First-principles data

Task: estimate the r²SCAN result for zinc silicon arsenide (ZnSiAs$_2$) (P$\bar{4}$2c).
Answer: E$_f$ -0.26 eV per atom
Experiment gives ZnSiAs2 (I-42d) a formation enthalpy of -92.9 kJ/mol, or -0.241 eV/atom.

Q: What does r²SCAN give for CaPt$_4$P$_6$ (R$\bar{3}$)?
A: The E$_f$ is -0.93 eV per atom.

Q: What does HSE give for LiReO4 (Cmcm)?
A: The E$_f$ is -1.82 eV per atom.
When LiReO4 (phase not stated) is measured, the formation enthalpy is -253.4 kcal/mol, or -1.831 eV/atom (298 K).

Task: estimate the r²SCAN result for adamite (Zn$_2$(AsO$_4$)(OH)).
Answer: E$_f$ -1.49 eV per atom
In the lab, Zn2(AsO4)(OH) (Pnnm) shows a formation enthalpy of -1402 kJ/mol (powder, 298.15 K, acid-solution calorimetry in 5 N HCl).

Task: estimate the r²SCAN+rVV10 result for Al3AsP2 (Imm2).
Answer: E$_f$ -0.68 eV per atom

Task: estimate the r²SCAN+rVV10 result for AgInSeS (C2).
Answer: E$_f$ -0.53 eV per atom

Q: What does r²SCAN+rVV10 give for Er$_2$RhSi$_3$ (P6$_3$/mmc)?
A: The E$_f$ is -1.01 eV per atom.

Task: estimate the HSE result for layered lithium chromium oxide.
Answer: E$_f$ -2.34 eV per atom

Task: estimate the r²SCAN result for Mg$_2$Sc$_2$O$_5$ (Pbam).
Answer: E$_f$ -3.36 eV per atom

Task: estimate the HSE result for Al$_2$Cr$_4$O$_9$ (P$\bar{3}$c1).
Answer: E$_f$ -2.61 eV per atom

Task: estimate the r²SCAN result for Zr$_{20}$Pd$_3$Ge$_9$ (P6$_3$/mcm).
Answer: E$_f$ -0.76 eV per atom

Task: estimate the r²SCAN result for LiLu2I3 (I4/mmm).
Answer: E$_f$ -1.02 eV per atom

Task: estimate the r²SCAN+U result for Ba$_6$La$_3$Cu$_6$Ta$_3$O$_{25}$ (Cmmm).
Answer: E$_f$ -2.66 eV per atom

Task: estimate the r²SCAN result for Ni9SiTe2 (I4/mmm).
Answer: E$_f$ -0.05 eV per atom

Q: What does r²SCAN give for CuInHfSe$_3$ (Cmcm)?
A: The E$_f$ is -0.93 eV per atom.

Q: What does r²SCAN+rVV10 give for Th$_2$C (R$\bar{3}$m)?
A: The E$_f$ is -0.27 eV per atom.